Simulation summary

Task: estimate the HSEsol result for hexagonal MoReTe4 in P-6m2, #187 (at a pressure of 1.5 GPa).
Answer: computed energy gap 0.00 eV

Measurements on unstrained BN (phase not stated) find a band gap of 6.4 eV (300 K, indirect).
Q: What does HSE06@PBE give for orthorhombic boron nitride in Fmm2, #42 (uniaxial strain ∥ [001]: -2%)?
A: The computed energy gap is 4.76 eV.

Q: What does r²SCAN give for monoclinic ordered Mg0.25Cd0.125Zn0.625O in Cm, #8 (biaxial ε_∥ = -0.5%, (001) plane)?
A: The volume is 12.3 Å^3/atom.

Task: estimate the GGA-PBE result for orthorhombic ordered In0.8Ga0.2Sb in Imm2, #44 (uniaxial strain ∥ [001]: -1.2%).
Answer: E(ε) − E(0) 0.574 meV atom⁻¹ and applied uniaxial stress (σ > 0 for tension) -0.429 GPa

Q: What does PBE+D3(BJ) give for BeSO4 in I-4 (-3% uniaxial strain along [110])?
A: The E(ε) − E(0) is 2.124 meV atom⁻¹ and the applied uniaxial stress (σ > 0 for tension) is -1.667 GPa.

Q: What does GGA-PBE give for monoclinic Pb4SnSe3Te2 in Cm, #8?
A: The E_form is -0.47 eV per atom.

Q: What does GGA-PBEsol give for monoclinic Li3Ag5O4 in C2/m, #12?
A: The calculated density is 6.031 g cm⁻³, the average nearest-neighbor distance ⟨d_NN⟩ is 1.904 angstrom, the lattice parameter a is 10.23 angstrom, the b-axis lattice constant is 6.382 angstrom, the c is 7.268 angstrom and the lattice angle β of the conventional cell is 133.6 deg.

Q: What does GLLB-SC give for SnGe2N4 in Imma?
A: The computed E_g (direct) is 1.239 eV.

As measured, unstrained KF (Fm-3m) has a band gap of 10.9 eV.
Q: What does GW (G0W0 from LDA) give for rocksalt potassium fluoride (uniaxial strain ∥ [001]: +1%)?
A: The computed energy gap is 10.16 eV.

Task: estimate the PBE+D3(BJ) result for orthorhombic ordered CsAuBr2.5Cl0.5 in Fmm2, #42.
Answer: computed E_g (direct) 0.759 eV

Task: estimate the GGA-PBEsol result for orthorhombic ordered SrHf0.5Ti0.5O3 in Amm2, #38 (biaxial ε_∥ = +1.5%, (001) plane).
Answer: volume 13.2 Å^3/atom

Measurements on In0.5Ga0.5N (alloy, wurtzite, P63mc) find a band gap of 1.75 eV (film, 295 K, optical absorption).
Task: estimate the GW (G0W0 from LDA) result for trigonal ordered In0.5Ga0.5N in P3m1, #156.
Answer: computed E_g (direct) 1.014 eV

Task: estimate the r²SCAN result for trigonal ordered Sn1.5Si0.5C in P3m1, #156.
Answer: density of states N(E) averaged over approximately E_F ± 0.2 eV 0.261 states/eV per atom

Experimentally, Sn (I41/amd) at ambient pressure has a volume of 27.05 Å³/atom (diffraction).
Task: estimate the GGA-PBEsol result for beta-elemental tin in I4_1/amd, #141 (at a pressure of 2 GPa).
Answer: volume 25.9 Å^3/atom

Task: estimate the DFT-LDA result for SbGaSe2Te in P3m1.
Answer: volume 24.8 Å^3/atom

In the lab, Fe0.5Ni0.5 (alloy, Fm-3m) shows an ordered moment of 2.54 μB (single crystal, for Fe, 300 K, disordered, neutron scattering).
Q: What does SCAN give for cubic FeNi in Pm-3m, #221?
A: The density of states N(E) averaged over approximately E_F ± 0.2 eV is 1.270 states/eV per atom, the mean carrier speed at the Fermi energy is 3.235 10⁵ m/s, the spin polarisation near the Fermi level is -77.71 % and the largest atomic spin magnetic moment is 3.095 Bohr magnetons.

Q: What does r²SCAN give for rhombohedral ordered RuGe0.75Si0.25 in R3, #146 (biaxial ε_∥ = -1%, (0001) plane)?
A: The volume is 13.8 Å^3/atom.

Task: estimate the MACE-MPA-0 (machine-learned potential) result for MoAs in P63/mmc.
Answer: volume 16.0 Å^3/atom

Task: estimate the GGA-PBEsol result for monoclinic ordered GaP0.4As0.4Sb0.2 in Cm, #8 (biaxial ε_∥ = -3%, (001) plane).
Answer: average electron effective mass 0.15 mₑ

Task: estimate the PET-OMAD-S (machine-learned potential) result for rhombohedral ordered Mg0.625Hg0.375S0.5Se0.5 in R3m, #160 (biaxial ε_∥ = -1.5%, (0001) plane).
Answer: volume 24.9 Å^3/atom

Task: estimate the GGA-PBEsol result for Mn3ZnC in Pm-3m.
Answer: volume 10.9 Å^3/atom

Task: estimate the r²SCAN result for orthorhombic TiVGa5 in Pmc2_1, #26.
Answer: lattice parameter a 2.722 angstrom, b-axis lattice constant 8.988 angstrom, c 9.000 angstrom, calculated density 6.748 g cm⁻³, average nearest-neighbor distance ⟨d_NN⟩ 2.665 angstrom and shortest V–neighbor distance in the first coordination shell 2.639 angstrom

Q: What does PBE+U give for orthorhombic BaSrV2O7 in Immm, #71?
A: The computed band gap on the k-point mesh, which may exceed the true gap (0 if below 0.1 eV) is 0.43 eV.

Task: estimate the GGA-PBE result for monoclinic LiAuSe2 in C2/c, #15.
Answer: electronic DOS g(E_F) 0.141 states/eV per atom